Simulation summary

AlB5N6 (space group Cm), +0.8% biaxial strain in the (001) plane / GFN1-xTB (tight binding) / mean atomic volume 6.9 A^3/atom
Pb2ZnS2Se (space group Cm) / DFT (LDA) / mean atomic volume 24.2 A^3/atom
Mg2 O3 Zn1 (space group P-3m1), ε_[0001] = -2.4%, uniaxial / RPBE+D4 / mean atomic volume 9.5 A^3/atom
hcp Cu (space group P63/mmc), +1.2% biaxial strain in the (11-20) plane / GFN1-xTB (tight binding) / mean atomic volume 14.1 A^3/atom [measured: unstrained Cu (Fm-3m): volume 11.79 Å³/atom (293 K, diffraction)]
Hf1 Se10 Zr4 (space group I4/m) / DFT-PBE / mean atomic volume 24.4 A^3/atom
I1 In2 P1 (space group P3m1) / PBE+D3(BJ) / mean atomic volume 28.7 A^3/atom
Al1 In1 S3 (space group Cm) / PBE+D3(BJ) / mean atomic volume 20.7 A^3/atom
Bi2 Sb4 Te9 (space group P-3m1) / r2SCAN+D3(BJ) / mean atomic volume 33.4 A^3/atom
Pb3 Pd8 Si1 (space group P-6m2), P = 8 GPa / DFT-PBEsol / mean atomic volume 16.0 A^3/atom
HfWN2 (space group P-6m2) / DFT-PBE / mean atomic volume 11.1 A^3/atom
H1 Li1 S1 (space group Pmc21) / SevenNet-0 (machine-learned potential) / mean atomic volume 16.1 A^3/atom [measured: volume 15.81 Å³/atom (diffraction)]
Ge1 Th2 (space group I4/mcm) / PET-MAD-S 1.6 (machine-learned potential) / mean atomic volume 27.0 A^3/atom
Al1 Ga3 N8 Sc4 (space group Pm) / DFT-PBE / mean atomic volume 12.9 A^3/atom
CsKCa2As2 (space group Pmmm) / DFT-PBEsol / mean atomic volume 37.3 A^3/atom
Bi1 Cl1 Se1 (space group Pnma) / MACE-MPA-0+D3(BJ) (machine-learned potential) / mean atomic volume 27.7 A^3/atom
spinel MnV2O4 / DFT-PBEsol (remark: not the ground state) / mean atomic volume 10.6 A^3/atom [measured: volume 11.04 Å³/atom (diffraction)]
Ca3 Ga4 Ni4 (space group I-43m) / DFT-PBE / mean atomic volume 18.4 A^3/atom
Cd1 Mg1 Se2 (space group R3m), P = 4.5 GPa / CHGNet 0.3.0 (machine-learned potential) / mean atomic volume 26.1 A^3/atom
CuGe3Te4 (space group Cmmm), at 6 GPa / PET-MAD-S 1.6 (machine-learned potential) / mean atomic volume 22.6 A^3/atom
La1 P2 Ru2 (space group I4/mmm) / RPBE / mean atomic volume 18.2 A^3/atom
α-Ga2O3 (space group R-3c), ε_[0001] = +1.2%, uniaxial / MACE-MPA-0 (machine-learned potential) / mean atomic volume 10.0 A^3/atom [measured: unstrained Ga2O3 (C2/m): volume 10.44 Å³/atom (273 K, diffraction)]
Pt1 Ti1 (space group P4/mmm) / DFT-PBEsol / mean atomic volume 15.4 A^3/atom [measured: Pt1 Ti1 (Pm-3m): volume 16.26 Å³/atom (diffraction)]
Fe4Pt (space group R-3m) / MACE-MPA-0 (machine-learned potential) / mean atomic volume 12.9 A^3/atom
As2 In4 P1 Sb1 (space group P3m1), P3m1-type order, 40% pairs of dissimilar atoms / GFN1-xTB (tight binding) / mean atomic volume 29.1 A^3/atom
KLaSn2O6 (space group P4/mmm), -3% uniaxial strain along [001] / DFT-PBEsol / mean atomic volume 13.2 A^3/atom
chalcopyrite AgGaSe2 / DFT-PBEsol / mean atomic volume 24.3 A^3/atom [measured: volume 24.26 Å³/atom (diffraction)]
Hf1 O6 Pb2 Ti1 (space group Amm2) / DFT (r2SCAN) / mean atomic volume 13.3 A^3/atom
Cs2CdPbBr6 (space group Fm-3m) / PBE+D3(BJ) / mean atomic volume 37.9 A^3/atom
Hf1 Ti3 (space group Imm2), ε_[100] = -2.4%, uniaxial / PET-MAD-S 1.6 (machine-learned potential) / mean atomic volume 18.7 A^3/atom
Al1 Co2 Ni1 (space group Pmmm) / PET-OMat-S (machine-learned potential) / mean atomic volume 11.4 A^3/atom
CsErSe4 (space group P4/nbm), +0.8% uniaxial strain along [001] / DFT-PBEsol (remark: not the ground state) / mean atomic volume 28.3 A^3/atom
O3 Pb1 Sb1 (space group Fm-3m) / DFT-PBE / mean atomic volume 15.6 A^3/atom